DFT results

According to HSE06, wolframite-type indium orthoniobate has a mean atomic volume of 12 Å^3/atom. Measurements on it find a volume of 11.96 Å³/atom (diffraction).
At the r2SCAN level, CeZrAs4 (Pmc21) shows a total magnetic moment per atom of 0.0 μB per atom.
According to r2SCAN+U, K₂CoPdF₆ (P4/mmm) has a calculated smallest valence-to-conduction band separation at the same k-point of 1.92 eV.
According to HSE06, LiLaTi2O6 (R32) has a calculated smallest valence-to-conduction band separation at the same k-point of 3.81 eV.
According to r2SCAN+U, Cs₂Co₂O₅ (I2₁3) has a total magnetic moment per atom of 0.0 μB per atom.
According to r2SCAN, UNiSb₂ (P4/nmm) has a calculated band gap Eg of 0.0 eV.
At the r2SCAN level, Sc₂HfTe₃ (R3̄) shows a total magnetic moment per atom of 0.0 μB per atom.
According to r2SCAN, Li₇Rh (I4₁/amd) has a total magnetic moment per atom of 0.0 μB per atom.
According to r2SCAN+rVV10, BaPd2InF (P4/nmm) has a total magnetic moment per atom of 0.0 μB per atom.
According to r2SCAN, ZrFeAs (P6̄2m) has a total magnetic moment per atom of 0.0 μB per atom.
According to HSEsol, cesium titanium(IV) chloride (Fm3̄m) has a mean atomic volume of 30 Å^3/atom. When Cs2TiCl6 (Fm-3m) is measured, the volume is 29.64 Å³/atom (diffraction).
According to r2SCAN, Ba₃Fe₄Ni₂As₆ (C2/m) has a max. atomic moment of 2.86 μB, a volume magnetization μ0M of 0.00 T, a magnitude of the spin polarisation of the Fermi-level density of states of 0.0 % and a min(E_non-FM) − EFM of -186 meV per magnetic atom.
At the HSE06 level, bismuth copper oxysulfide (P4/nmm) shows a calculated smallest valence-to-conduction band separation at the same k-point of 1.55 eV. As measured, BiCuOS (P4/nmm) has a band gap of 1.07 eV (approximate).
According to an optimally tuned hybrid (PBE-based), Rb₃KAs₂O₅ (Cm) has a tuned short-range exact-exchange admixture of 26.4 % and a mean-square spread of the Wannier orbital chosen for optimal tuning of 1.71 Å².
According to r2SCAN, Lu₃FeO₆ (Cm) has a calculated band gap Eg of 2.4 eV.
According to the free ion's multiplets, Sm₃PbN (Pm3̄m) has a theoretical free-ion effective moment per f ion at 300 K of 1.6 μB.
At the r2SCAN level, a (112) slab of ThNiSi (I4₁md) (treated as non-magnetic) shows a surface energy γ of 1.4 J/m2.
At the HSE06 level, Os₃Sb₂As₄ (P2₁/c) shows a calculated smallest valence-to-conduction band separation at the same k-point of 1.45 eV.
According to r2SCAN, ScTiC2 (P63/mmc) has a volumetric mass density of 4.27 g/cm³, a decomposition energy (negative if stable) of 55 meV/atom, a cohesive energy of 6.72 eV/atom and an electronic DOS g(EF) of 0.32 per eV per atom.
At the r2SCAN level, Li3AuSe2 (P42/mcm) shows a total magnetic moment per atom of 0.0 μB per atom.
At the HSE06 level, boron monosulfide (P3̄m1) shows a calculated band gap Eg of 3.7 eV. Experiment gives BS (rhombohedral (r-BS), R-3m) an optical gap of 3.1 eV (powder, absorption onset at 400 nm, p-type, UV-vis absorption).
According to r2SCAN, lithium ytterbium oxide (I4₁/amd) has a volumetric mass density of 7.34 g/cm³, a decomposition energy (negative if stable) of 16 meV/atom and a cohesive energy of 5.23 eV/atom.
According to r2SCAN, Ta₄FeP (P4/nbm) has a formation energy from the elements of -0.5 eV/atom.
According to PBE, rock salt rubidium hydride has a mean atomic volume of 28 Å^3/atom. When it is measured, the volume is 27.50 Å³/atom (diffraction).